Computed values

Within r2SCAN+U, Cs2ZnGeO4 (I-4) is found to have a calculated band gap of 3.82 eV.
KCaAs (P4/nmm) was studied in HSE06 hybrid DFT, where its calculated band gap equals 2.02 eV.
NaAuF4 (I4/mcm) was studied in r2SCAN meta-GGA, where its density equals 5.98 g/cm3 and its cohesive energy (E_coh) equals 3.25 eV atom⁻¹. In the lab, it shows a density of 5.88 g/cm³ (KBrF4 type, powder, X-ray density).
Within HSE06 hybrid DFT, PbI2 (P6_3/mmc) is found to have a calculated E_g^dir of 3.02 eV. Measurements on PbI2 (P-3m1) find a band gap of 2.32 eV (298 K, direct).
PbCdOF2 (P3m1) was studied in r2SCAN meta-GGA, where its magnetic moment per atom equals 0.00 μB per atom.
Na2EuO3 (Cmmm) was studied in r2SCAN meta-GGA, where its density equals 4.68 g/cm3, its ΔE vs. competing phases equals 35 meV/atom, its cohesive energy (E_coh) equals 4.22 eV atom⁻¹ and its density of states at the Fermi energy equals 0.35 per eV per atom.
CsTlO2 (R-3m) was studied in mBJ, where its calculated TB-mBJ direct–fundamental bandgap difference ΔE_g equals 0.18 eV.
A-site ordered spinel LiInCr4O8 was studied in r2SCAN+U (remark: the magnetic order is undecided), where its maximum local magnetic moment equals 2.42 μ_B, its μ_0M equals 0.00 T and its energy of the lowest non-ferromagnetic order relative to the ferromagnetic state equals -15 meV per magnetic atom.
CrTiO4 (I4_1/a) was studied in r2SCAN+U, where its average volume per atom equals 10.0 Å^3/atom.
Within r2SCAN+U, vacancy-ordered double perovskite Cs2MoCl6 (Fm-3m) is found to have a density of 3.40 g/cm3 and a ΔE vs. competing phases of -58 meV/atom.
BaCu2O2 (I4_1/amd) was studied in DFT (PBEsol), where its heat of formation equals -1.37 eV atom⁻¹.
Within r2SCAN meta-GGA, Rh2O3 (P3m1) is found to have an ion-clamped dielectric constant (r²SCAN) of 10.83.
Li3NdSb2 (P-3m1) was studied in r2SCAN meta-GGA (remark: 4f moments left out), where its magnetic moment per atom equals 0.00 μB per atom.
Cs2MnFe(CN)6 (Fm-3m) was studied in r2SCAN+rVV10, where its heat of formation equals -0.29 eV atom⁻¹.
Within r2SCAN+rVV10, La2GeI2 (R-3m) is found to have an average volume per atom of 37.6 Å^3/atom. Experimentally, it has a volume of 37.51 Å³/atom (diffraction).
Within r2SCAN meta-GGA, Pa2CoP2 (P63/mmc) is found to have a heat of formation of -1.25 eV atom⁻¹.
Li2SO4·H2O (P2_1) was studied in HSE06 hybrid DFT, where its calculated band gap equals 7.82 eV.
MnTeO3 (P6_3mc) was studied in r2SCAN+U, where its calculated band gap equals 2.99 eV.
Pd2CuSn (Pmmn) was studied in r2SCAN meta-GGA, where its magnetic moment per atom equals 0.00 μB per atom.
Ca2I2O7 (C2/m) was studied in r2SCAN meta-GGA, where its magnetic moment per atom equals 0.00 μB per atom.
Na2UF6 (P21/c) was studied in r2SCAN+U, where its heat of formation equals -3.56 eV atom⁻¹.
K5Te3 (I4/m) was studied in r2SCAN+rVV10, where its heat of formation equals -1.18 eV atom⁻¹.
Within r2SCAN+U+V, Ni2Mn3F10 (C2/m) (element: Mn) is found to have an average linear-response Hubbard U (r2SCAN) of 4.62 eV and a mean linear-response V (metal–ligand, r2SCAN) of 1.01 eV.
NaCuNiF6 (R-3) was studied in r2SCAN+rVV10, where its magnetic moment per atom equals 0.00 μB per atom.
KNaO (P-1) (start: r²SCAN) was studied in G0W0 from r2SCAN, where its minimum direct G0W0 band gap (r2SCAN starting point) equals 3.77 eV and its offset of the smallest direct gap above the band gap in G0W0 starting from r2SCAN equals 0.05 eV.
Within r2SCAN meta-GGA, Ag2RuNbO6 (C2) is found to have a density of 6.21 g/cm3 and a cohesive energy (E_coh) of 4.97 eV atom⁻¹.
TiFeBN (Cmcm) was studied in r2SCAN meta-GGA, where its density equals 6.07 g/cm3, its ΔE vs. competing phases equals 80 meV/atom, its cohesive energy (E_coh) equals 6.16 eV atom⁻¹ and its density of states at the Fermi energy equals 0.19 per eV per atom.
Ti4WC5 (R-3m) was studied in r2SCAN meta-GGA, where its heat of formation equals -0.80 eV atom⁻¹.
CuVBr4 (Cmcm) was studied in r2SCAN+rVV10, where its density equals 4.93 g/cm3, its ΔE vs. competing phases equals 36 meV/atom, its cohesive energy (E_coh) equals 3.36 eV atom⁻¹ and its density of states at the Fermi energy equals 0.21 per eV per atom.
Sr3CaV4O12 (I4/mmm) was studied in r2SCAN meta-GGA, where its density equals 5.20 g/cm3, its ΔE vs. competing phases equals 11 meV/atom, its cohesive energy (E_coh) equals 6.04 eV atom⁻¹ and its density of states at the Fermi energy equals 0.30 per eV per atom.
Within r2SCAN meta-GGA, MgPdPtCu (F-43m) is found to have a bulk elastic modulus of 153 GPa.
Within HSE06 hybrid DFT, Cs2LiI3 (Cmcm) is found to have a calculated band gap of 4.94 eV.